Computed values

Task: estimate the AM05 result for WAs [#63] (remark: doubtful: it includes the strain energy of another functional's geometry).
Answer: formation energy 0.20 eV/atom

Task: estimate the BLYP result for Ge3Pb4C3 [R3m] (remark: doubtful: it includes the strain energy of another functional's geometry).
Answer: formation energy 0.69 eV/atom

Task: estimate the r2SCAN meta-GGA result for Y2Co2In [Immm].
Answer: formation energy -0.29 eV/atom

Q: What does SevenNet-0+D3(BJ) (machine-learned potential) give for HfTi2SiO8 [Immm]?
A: The formation energy is -3.08 eV/atom.

Q: What does r2SCAN meta-GGA give for KS [P63/mmc] (started as wurtzite)?
A: The formation energy is -0.32 eV/atom.
Measurements on K2S2 (P-62m) find a formation enthalpy of -432 kJ/mol (powder, 298.15 K, National Bureau of Standards selected value from evaluated thermochemical measurements).

Task: estimate the TM result for As2SSe2 [#166] (remark: doubtful: it includes the strain energy of another functional's geometry).
Answer: formation energy -0.13 eV/atom

Task: estimate the HSE06 hybrid DFT result for Zn2AuYGe [#107].
Answer: formation energy -0.60 eV/atom

Task: estimate the WC result for AgSc2CSn [#123].
Answer: formation energy -0.40 eV/atom

Q: What does PET-OMat-S (machine-learned potential) give for AgUSb2 [#129]?
A: The formation energy is -0.22 eV/atom.

Q: What does DFT-LDA give for BiInRbH [#156]?
A: The formation energy is -0.29 eV/atom.

Task: estimate the r2SCAN meta-GGA result for GaHgIr2 [#221].
Answer: formation energy 0.10 eV/atom

Q: What does WC give for Li3VO4 [P2/c] (remark: doubtful: it includes the strain energy of another functional's geometry)?
A: The formation energy is -2.41 eV/atom.

Task: estimate the r2SCAN meta-GGA result for Ti3Mo3C4 [P3m1].
Answer: formation energy -0.34 eV/atom

Task: estimate the PET-OMat-S (machine-learned potential) result for ScLuNa2Te4 [#10].
Answer: formation energy -1.23 eV/atom

Q: What does r²SCAN+rVV10 give for VMo4S4Se6 [P3m1] (remark: doubtful)?
A: The formation energy is -0.67 eV/atom.

Q: What does DFT (PBEsol) give for SnInHf [#63]?
A: The formation energy is -0.27 eV/atom.

Task: estimate the r²SCAN+D3(BJ) result for ScLuSi2 [#38].
Answer: formation energy -0.91 eV/atom

Task: estimate the HSE06 hybrid DFT result for HgPb5SeTe5 [#156].
Answer: formation energy -0.40 eV/atom

Task: estimate the TM result for Ga2AgTa [#123].
Answer: formation energy -0.12 eV/atom

Task: estimate the HSE06 hybrid DFT result for BiPt2SbAs2 [#4] (remark: doubtful: it includes the strain energy of another functional's geometry).
Answer: formation energy -0.54 eV/atom

Q: What does MS2 give for BaNa2SiSe4 [#121] (remark: doubtful: it includes the strain energy of another functional's geometry)?
A: The formation energy is -1.25 eV/atom.

Task: estimate the DFT-LDA result for NbHfO4 [#119] (remark: doubtful: it includes the strain energy of another functional's geometry).
Answer: formation energy -3.28 eV/atom

Q: What does RPA@r²SCAN give for HfPdNiAl [P-6m2]?
A: The formation energy is -0.69 eV/atom.

Q: What does HSE06 hybrid DFT give for chromium selenide bromide [#12] (remark: doubtful: it includes the strain energy of another functional's geometry)?
A: The formation energy is -0.99 eV/atom.

Q: What does r²SCAN+rVV10 give for C8H6CrO4 [#2]?
A: The formation energy is -0.38 eV/atom.

Q: What does DFT (PBEsol) give for BeRb4AsP [#8]?
A: The formation energy is -0.35 eV/atom.

Task: estimate the r2SCAN meta-GGA result for AlIrNbLi [#216].
Answer: formation energy -0.74 eV/atom

Q: What does MACE-MPA-0 (machine-learned potential) give for Co2RhIr3Ru4 [#5]?
A: The formation energy is 0.06 eV/atom.

Q: What does r2SCAN meta-GGA give for NbNi2Pt3Al2 [P3m1]?
A: The formation energy is -0.63 eV/atom.

Task: estimate the DFT (PBEsol) result for GaReMoC [#164].
Answer: formation energy 0.07 eV/atom

Task: estimate the HSE06 hybrid DFT result for Zn2Ga3Y3N2 [#166].
Answer: formation energy -0.42 eV/atom

Task: estimate the DFT-LDA result for In3Pu [#123] (remark: not the ground state; doubtful: it includes the strain energy of another functional's geometry).
Answer: formation energy -0.25 eV/atom